Calculated properties

CdHgTe2 (Cm) | SevenNet-0+D3(BJ) (machine-learned potential) | bulk modulus 40 GPa
trigonal CrHf2CN2 (P3m1) | DFT (PBEsol) | bulk modulus 252 GPa
rhombohedral In3GaAlP5 (R3m) | SevenNet-0 (machine-learned potential) | bulk modulus 63 GPa
monoclinic GaAl3B2N6 (Cm) | DFT (PBE) | bulk modulus 223 GPa
orthorhombic Ru2CoNi (Pmmm) | DFT (PBEsol) | bulk modulus 292 GPa
trigonal MgCdZn2O4 (P3m1) | SevenNet-l3i5 (machine-learned potential) | bulk modulus 115 GPa
trigonal Ta2NbC3 (P-3m1) | PET-OMat-S (machine-learned potential) | bulk modulus 304 GPa
orthorhombic InAl3AsPSb2 (Pmm2) | DFT (PBE) | bulk modulus 56 GPa
rhombohedral Sc2AlInO6 (R3) | DFT (PBE) | bulk modulus 176 GPa
monoclinic TiTa4VC4 (C2/m) | PET-OMAD-S (machine-learned potential) | bulk modulus 236 GPa
CuInSe2 (P3m1) | DFT (PBEsol) | bulk modulus 61 GPa [experimental value: CuInSe2 (chalcopyrite, I-42d): bulk modulus = 48 GPa]
tetragonal Ba2Mg (I4/mcm) | MACE-MPA-0 (machine-learned potential) | bulk modulus 10 GPa
tetragonal Ca4PSbO (I4mm) | MACE-MPA-0 (machine-learned potential) | bulk modulus 47 GPa
monoclinic Zr4CN3 (C2/m) | PET-OMat-S (machine-learned potential) | bulk modulus 232 GPa
HfW2CrN2 (P4mm) | PET-OMat-S (machine-learned potential) | bulk modulus 289 GPa
monoclinic BaSr2Co3O6 (C2) | rigid-ion Morse (force field) | bulk modulus 71 GPa
chalcopyrite ZnGeAs2 | DFT (PBE) | bulk modulus 60 GPa
monoclinic Fe6Co4NiPt (C2/m) | EAM (force field) (remark: doubtful: it relaxed to a cell whose proportions differ from the given one's by over 8%) | bulk modulus 199 GPa
orthorhombic WMoGeSi3 (Amm2) | PET-OMat-S (machine-learned potential) | bulk modulus 196 GPa
orthorhombic Ti2N2O (Cmc21) | DFT (PBE) | bulk modulus 102 GPa
hexagonal Mn3Pd3Si2Ge (P-6) | MACE-MPA-0 (machine-learned potential) | bulk modulus 128 GPa
cubic Cu3Ni (Pm-3m) | DFT (PBEsol) | bulk modulus 184 GPa
monoclinic SiGeAs2O (P21) | MACE-MPA-0 (machine-learned potential) | bulk modulus 30 GPa
CdZnO2 (Cmmm) | MACE-MPA-0 (machine-learned potential) | bulk modulus 101 GPa
cubic Cu (Fm-3m) | MEAM (force field) | bulk modulus 142 GPa [experimental value: bulk modulus = 137.1 GPa (300 K, ultrasonic pulse-echo)]
hexagonal TiSiC2 (P63mc) | DFT (PBEsol) | bulk modulus 186 GPa
tetragonal LuAsS4 (I41/amd) | SevenNet-0 (machine-learned potential) | bulk modulus 41 GPa
orthorhombic BaAg2GeSe4 (I222) | DFT (PBEsol) | bulk modulus 39 GPa
BiSb3Se6 (R3m) | SevenNet-l3i5+D3(BJ) (machine-learned potential) | bulk modulus 43 GPa
orthorhombic ScZrGa2Ge2 (Amm2) | PET-OMAD-S (machine-learned potential) | bulk modulus 94 GPa
zinc-blende CdTe | DFT (PBE) | bulk modulus 39 GPa [experimental value: bulk modulus = 42.9 GPa]
orthorhombic CoMg3ZnO5 (Imm2) | rigid-ion Morse (force field) | bulk modulus 171 GPa